Computed values

Within MACE-MPA-0 (machine-learned potential), C₆Si₅Sn (space group P3m1, No. 156) (remark: without LO-TO splitting) is found to have a highest zone-center phonon of 841 cm-1.
Experimentally, unstrained Si3N4 (P31c) has an optical gap of 5.6 eV (powder, diffuse reflectance edge). Within PBE, α-silicon nitride (under biaxial strain of +3% in the (0001) plane, other dimensions fixed) is found to have a computed band gap of 3.99 eV.
Within r²SCAN, HgLi₃ (space group Fm-3m, No. 225) is found to have a density of states within about 0.2 eV of the Fermi level of 0.385 states/eV per atom and a mean Fermi velocity of 8.502 10⁵ m/s.
Within PBE+D3(BJ), Mn₅O₁₂Sb (space group C2/m, No. 12) is found to have a lattice constant a of 5.099 Å, a lattice constant b of 8.831 Å, a lattice constant c of 9.228 Å, a density of 4.785 g/cm³, a mean distance to the nearest neighbour of 1.943 Å and a β of the conventional cell of 100.6 °.
Within PBE, GeSiSn₂ (space group R3m, No. 160) (+2.4% isotropic strain within the (0001) plane) is found to have a volume of 30.1 Å³/atom.
As measured, BaTe (Fm-3m) has a volume of 42.62 Å³/atom (diffraction). rock-salt BaTe (space group Fm-3m) was studied in PBEsol, where its volume equals 42.3 Å³/atom.
Within PBE, rock-salt europium(II) sulfide (+0.8% uniaxial deformation along [111]) (remark: doubtful) is found to have a density of states within about 0.2 eV of the Fermi level of 0.723 states/eV per atom and a spin polarisation near the Fermi level of 83.05 %.
Within SevenNet-l3i5 (machine-learned potential), YLu2F9 (space group P-3m1) is found to have a bulk modulus of 92 GPa.
Within PBEsol, CuO₃Ta (space group R-3c, No. 167) is found to have a density of 8.868 g/cm³, a mean distance to the nearest neighbour of 1.978 Å, a lattice constant a of 5.168 Å, a lattice constant c of 14.21 Å and a mean distance from the Cu site to its 3 nearest neighbours of 1.973 Å.
Fe₂Te₃ (iron(III) telluride) (space group P-31c, No. 163) was studied in PBEsol, where its volume equals 19.9 Å³/atom.
CoNi₃Si₈ (space group Pmmm, No. 47) (sheared by +1.12% between the [001] and [100] axes) was studied in GFN1-xTB (tight binding), where its energy relative to the unstrained cell equals -0.050 meV/atom and its shear stress equals -0.127 GPa.
In₄MgO₈Zn (space group F-43m, No. 216) was studied in PBEsol (remark: doubtful), where its hole mass (harmonic mean over directions) equals 1.610 m_e.
BaHf₂O₆Sr (space group P4/mmm, No. 123) was studied in PW91, where its formation energy equals -3.47 eV/atom.
Within r2SCAN+rVV10, Sn5Ge3O8 (space group Cm) (at 0.5 GPa) is found to have an electron effective mass of 0.39 m_e.
Within vdW-DF, AgIO₄ (space group I-42m, No. 121) (-2% isotropic strain within the (001) plane) is found to have a lowest optical phonon at the zone centre (negative if imaginary) of 56.54 cm⁻¹.
Within PET-OMat-S (machine-learned potential), AgAl₄Cu₂Ni (space group Pmmm, No. 47) is found to have a lowest optical phonon at the zone centre (negative if imaginary) of 36.54 cm⁻¹.
Within PBE, HfO₄S₄W₃ (space group Cmmm, No. 65) (+1.5% isotropic strain within the (001) plane) is found to have a density of states within about 0.4 eV of the Fermi level of 0.400 states/eV per atom, an energy relative to the unstrained cell of 6.453 meV/atom and a mean in-plane stress, positive in tension of 4.767 GPa.
ZrSi3C2Ge2 (space group Cmm2) (at 5 GPa) was studied in r²SCAN, where its lattice constant a equals 6.494 Å, its lattice constant b equals 7.701 Å, its lattice constant c equals 4.875 Å, its density equals 4.696 g/cm³, its mean distance to the nearest neighbour equals 2.054 Å and its mean distance from the Zr site to its 2 nearest neighbours equals 2.224 Å.
Within r²SCAN, NiCo₂S₄ (nickel cobalt sulfide) (space group Fd-3m, No. 227) is found to have a formation energy of -0.57 eV/atom.
MoSeS (molybdenum sulfide selenide) (space group P-6m2, No. 187) was studied in PBE+D3(BJ), where its density equals 6.214 g/cm³, its mean distance to the nearest neighbour equals 2.454 Å, its lattice constant a equals 3.210 Å, its lattice constant c equals 24.79 Å and its mean distance from the Mo site to its 6 nearest neighbours equals 2.463 Å.
CGe₃ (space group P3m1, No. 156) (under 12 GPa) was studied in MS2, where its density of states within about 0.2 eV of the Fermi level equals 0.188 states/eV per atom.
Ga₅N₆Y (space group Cm, No. 8) was studied in PBEsol, where its volume equals 12.3 Å³/atom.
SSeZr (space group C2/m, No. 12) was studied in r2SCAN+D3(BJ), where its volume equals 24.3 Å³/atom.
Zn2Hg2S3Se (space group Pmm2) (+0.8% uniaxial strain along [100]) was studied in PBE, where its longest distance from Se to its first shell of neighbours equals 2.674 Å and its mean transverse strain equals -0.250 %.